When GaAsO4 (P3121) is measured, the C11 is 59.3 GPa (by Brillouin spectroscopy, on a single crystal) and the C12 is 21.1 GPa (single crystal, Brillouin spectroscopy). According to HSE06+D3, α-quartz-type GaAsO4 (space group P3121) has a rigidity modulus μ of the isotropic aggregate of 23.9 GPa, an isotropic Young's modulus of 59.4 GPa, an isotropic Poisson's ratio of 0.242, an elastic stiffness c11 of 56.7 GPa, an elastic stiffness c12 of 22.1 GPa and an elastic stiffness c13 of 24.5 GPa.
At the r2SCAN0 level, PdCrO2 delafossite shows a rigidity modulus μ of the isotropic aggregate of 84.0 GPa, an isotropic Young's modulus of 222 GPa, an isotropic Poisson's ratio of 0.320, an elastic stiffness c11 of 292 GPa, an elastic stiffness c12 of 109 GPa and an elastic stiffness c13 of 136 GPa.
Experimentally, Mo3Si (Pm-3n) has a Young's modulus of 295 GPa (A15) and a C11 of 505 GPa (single crystal, nanoindentation). At the r2SCAN+D3 level, Cr3Si-type trimolybdenum silicide shows a rigidity modulus μ of the isotropic aggregate of 146 GPa, an isotropic Young's modulus of 372 GPa, an isotropic Poisson's ratio of 0.274, an elastic stiffness c11 of 518 GPa, an elastic stiffness c12 of 152 GPa and an elastic stiffness c13 of 152 GPa.
When NaMgF3 (Pnma) is measured, the shear modulus is 46.7 GPa (single crystal, Brillouin spectroscopy). According to HSEsol, neighborite (sodium magnesium trifluoride) has a rigidity modulus μ of the isotropic aggregate of 46.8 GPa, an isotropic Young's modulus of 117 GPa, an isotropic Poisson's ratio of 0.248, an elastic stiffness c11 of 148 GPa, an elastic stiffness c12 of 43.5 GPa and an elastic stiffness c13 of 54.6 GPa.
At the revPBE+D3 level, brownmillerite dicalcium ferrite shows a rigidity modulus μ of the isotropic aggregate of 49.1 GPa, an isotropic Young's modulus of 130 GPa, an isotropic Poisson's ratio of 0.323, an elastic stiffness c11 of 183 GPa, an elastic stiffness c12 of 88.6 GPa and an elastic stiffness c13 of 85.7 GPa.
In experiments on Rh (Fm-3m), the shear modulus is 147 GPa (fcc), the Young's modulus is 378 GPa (fcc, 293 K, dynamic), the Poisson's ratio is 0.26 (fcc), the C11 is 413 GPa (fcc, 300 K) and the C12 is 194 GPa (fcc, 300 K). At the OFR2 level, Rh (space group Fm-3m) shows a rigidity modulus μ of the isotropic aggregate of 168 GPa, an isotropic Young's modulus of 423 GPa, an isotropic Poisson's ratio of 0.259, an elastic stiffness c11 of 461 GPa, an elastic stiffness c12 of 208 GPa and an elastic stiffness c13 of 208 GPa.
As measured, CeRu4Sb12 (Im-3) has a C11 of 155 GPa (filled skutterudite, single crystal, 4.2 K, ultrasonic phase comparison). According to BLYP, cubic CeRu4Sb12 (space group No. 204) has a rigidity modulus μ of the isotropic aggregate of 48.5 GPa, an isotropic Young's modulus of 120 GPa, an isotropic Poisson's ratio of 0.238, an elastic stiffness c11 of 161 GPa, an elastic stiffness c12 of 34.2 GPa and an elastic stiffness c13 of 34.2 GPa.
At the r2SCAN+rVV10 level, tetragonal Mn7SiO12 (space group No. 142) shows a rigidity modulus μ of the isotropic aggregate of 71.4 GPa, an isotropic Young's modulus of 191 GPa, an isotropic Poisson's ratio of 0.336, an elastic stiffness c11 of 284 GPa, an elastic stiffness c12 of 139 GPa and an elastic stiffness c13 of 145 GPa.
Measurements on Si (Fd-3m) find a shear modulus of 68.9 GPa, a Young's modulus of 169 GPa (single crystal, bulk crystal), a Poisson's ratio of 0.279, a C11 of 166 GPa (diamond, single crystal, pure), a C12 of 64 GPa (cubic, single crystal, 298 K) and a C13 of 67.4 GPa (single crystal, sample axes, axes 1 and 2 not cube axes, laser ultrasonics group velocity). According to PBE, diamond cubic elemental silicon has a rigidity modulus μ of the isotropic aggregate of 62.3 GPa, an isotropic Young's modulus of 151 GPa, an isotropic Poisson's ratio of 0.216, an elastic stiffness c11 of 153 GPa, an elastic stiffness c12 of 56.8 GPa and an elastic stiffness c13 of 56.8 GPa.
At the vdW-DF-cx level, MnB4 (space group P21/c) shows a rigidity modulus μ of the isotropic aggregate of 241 GPa, an isotropic Young's modulus of 561 GPa, an isotropic Poisson's ratio of 0.164, an elastic stiffness c11 of 529 GPa, an elastic stiffness c12 of 90.2 GPa and an elastic stiffness c13 of 107 GPa.
Experimentally, BeO (P63mc) has a shear modulus of 162 GPa (bromellite, isotropic average), a Young's modulus of 345 GPa (sintered ceramic), a Poisson's ratio of 0.26 (hexagonal, ceramic, 99.5% pure), a C11 of 460.6 GPa (wurtzite, single crystal, 298 K, adiabatic), a C12 of 126.5 GPa (wurtzite, single crystal, 298 K, adiabatic) and a C13 of 88.4 GPa (bromellite, single crystal). According to vdW-DF-cx, wurtzite beryllia has a rigidity modulus μ of the isotropic aggregate of 153 GPa, an isotropic Young's modulus of 369 GPa, an isotropic Poisson's ratio of 0.203, an elastic stiffness c11 of 425 GPa, an elastic stiffness c12 of 116 GPa and an elastic stiffness c13 of 79.9 GPa.
Measurements on ZnS (F-43m) find a shear modulus of 33 GPa (cubic, polycrystal, 293 K, isotropic average from single-crystal data), a Young's modulus of 74.5 GPa (Cleartran grade), a Poisson's ratio of 0.31 (cubic, polycrystal, 293 K), a C11 of 104.62 GPa (β, single crystal) and a C12 of 66.6 GPa (zincblende). At the vdW-DF2 level, zinc-blende ZnS shows a rigidity modulus μ of the isotropic aggregate of 30.1 GPa, an isotropic Young's modulus of 77.2 GPa, an isotropic Poisson's ratio of 0.281, an elastic stiffness c11 of 83.8 GPa, an elastic stiffness c12 of 46.3 GPa and an elastic stiffness c13 of 46.3 GPa.
In the lab, Cu6Sn5 (C2/c) shows a shear modulus of 32.68 GPa (293 K, from Young's modulus and Poisson's ratio measured in compression), a Young's modulus of 130 GPa (nanoindentation) and a Poisson's ratio of 0.31 (ultrasonic pulse-echo). According to HSEsol, eta′-Cu6Sn5 has a rigidity modulus μ of the isotropic aggregate of 48.0 GPa, an isotropic Young's modulus of 123 GPa, an isotropic Poisson's ratio of 0.285, an elastic stiffness c11 of 169 GPa, an elastic stiffness c12 of 63.4 GPa and an elastic stiffness c13 of 57.1 GPa.
Experiment gives AgGaSe2 (I-42d) a C11 of 80.1 GPa (inelastic neutron scattering), a C12 of 51.6 GPa (inelastic neutron scattering) and a C13 of 52.6 GPa (inelastic neutron scattering). At the HSEsol level, chalcopyrite silver gallium diselenide (space group No. 122) shows a rigidity modulus μ of the isotropic aggregate of 20.2 GPa, an isotropic Young's modulus of 54.8 GPa, an isotropic Poisson's ratio of 0.354, an elastic stiffness c11 of 83.1 GPa, an elastic stiffness c12 of 53.9 GPa and an elastic stiffness c13 of 53.7 GPa.
Measurements on Tm (P63/mmc) find a shear modulus of 30.4 GPa, a Young's modulus of 74 GPa (CRC handbook value), a Poisson's ratio of 0.213 (298 K), a C11 of 92.5 GPa (ultrasonic velocities at room temperature) and a C12 of 33.5 GPa (ultrasonic velocities at room temperature). According to RPBE, hcp thulium has a rigidity modulus μ of the isotropic aggregate of 28.8 GPa, an isotropic Young's modulus of 70.4 GPa, an isotropic Poisson's ratio of 0.222, an elastic stiffness c11 of 81.9 GPa, an elastic stiffness c12 of 26.2 GPa and an elastic stiffness c13 of 19.7 GPa.
In experiments on ZrO2 (P21/c), the shear modulus is 96.3 GPa (monoclinic, polycrystal, 298 K), the Young's modulus is 241 GPa (monoclinic) and the Poisson's ratio is 0.3 (monoclinic, ceramic). At the HSEsol level, monoclinic zirconium oxide shows a rigidity modulus μ of the isotropic aggregate of 99.3 GPa, an isotropic Young's modulus of 255 GPa, an isotropic Poisson's ratio of 0.286, an elastic stiffness c11 of 336 GPa, an elastic stiffness c12 of 187 GPa and an elastic stiffness c13 of 94.1 GPa.